Computed values

Calculations on Zn2Cd2SSe2Te (space group Amm2) with PBEsol yield a theoretical band-gap energy of 0.3 eV.

With MS0, we obtain for Pt2Rh (space group P-3m1) a theoretical band-gap energy of 0.0 eV.

With r2SCAN, we obtain for InGaAl4P6 (space group P3m1) (-2% biaxial strain in the (0001) plane) a theoretical band-gap energy of 1.2 eV.

Calculations on BaInSiH (space group P3m1) (on the lattice of BaInGeH) with HSE06 yield a theoretical band-gap energy of 1.0 eV.

Calculations on VPd7 (space group I4/mmm) (+2% uniaxial strain along [110], other dimensions held) with rVV10 yield a theoretical band-gap energy of 0.0 eV.

Calculations on Al2TaAsO8 (space group Cmmm) with HISS yield a theoretical band-gap energy of 4.1 eV.

With rMS-RPBEl, we obtain for WAlO4 (space group Cmmm) (-1.5% uniaxial strain along [001]) a theoretical band-gap energy of 0.0 eV.

Calculations on KNaLi2Se2 (space group P4mm) with r2SCAN+D3(BJ) yield a theoretical band-gap energy of 2.9 eV.

Calculations on GaAlSb2 (space group P3m1) (+1% uniaxial strain along [0001]) with HSE06 yield a theoretical band-gap energy of 0.8 eV.

With HSE06, we obtain for VWCN (space group P3m1) (+1.6% uniaxial strain along [11-20]) a theoretical band-gap energy of 0.0 eV.

Calculations on ScIn5N6 (space group P3m1) with LDA yield a theoretical band-gap energy of 0.3 eV.

With DD-r2SCANH, we obtain for Cs2PbClBr5 (space group I4mm) a theoretical band-gap energy of 2.8 eV.

Calculations on cinnabar-type HgO with AK13 yield a theoretical band-gap energy of 1.9 eV. In the lab, HgO (Pnma) shows a band gap of 2.2 eV (at an unstated temperature).

Calculations on MgCd5S2Te4 (space group P3m1) (at 3 GPa) with HSE06 yield a theoretical band-gap energy of 1.1 eV.

Calculations on BeCdGe2As4 (space group I-4) (-1% uniaxial strain along [001]) with DSH+SOC yield a theoretical band-gap energy of 0.9 eV.

With PBEsol, we obtain for In3AlP2As2 (space group Amm2) (+0.5% uniaxial strain along [001]) a theoretical band-gap energy of 0.5 eV.

With HSE06, we obtain for Pb4SnSe2Te3 (space group R3m) (-4.5% biaxial strain in the (0001) plane) a theoretical band-gap energy of 0.0 eV.

Calculations on Sc3Ir2Zn (space group P4/mmm) with HSE06 yield a theoretical band-gap energy of 0.0 eV.

Calculations on half-Heusler TiPtGe (space group F-43m) (+1.5% uniaxial strain along [110]) with B1WC yield a theoretical band-gap energy of 1.7 eV.

With HSE06, we obtain for Ag5Sn2 (space group P4/mmm) a theoretical band-gap energy of 0.0 eV.

Calculations on NbGaF6 (space group P312) (+1.6% biaxial strain in the (0001) plane, other dimensions held) with HSE06 yield a theoretical band-gap energy of 4.3 eV.

With rSCAN, we obtain for ferroelectric LiNbO3 (space group R3c) (+2.4% shear strain between [0001] and [1-100]) a theoretical band-gap energy of 3.9 eV. Experimentally, unstrained LiNbO3 (R3c) has a band gap of 4.19 eV (ultraviolet reflectivity).

With HSE12s+SOC, we obtain for Y2In2S (space group R-3m) (+2% biaxial strain in the (0001) plane, other dimensions held) a theoretical band-gap energy of 0.0 eV.

Calculations on Na2AlGaSe4 (space group I-42m) with WC yield a theoretical band-gap energy of 2.0 eV.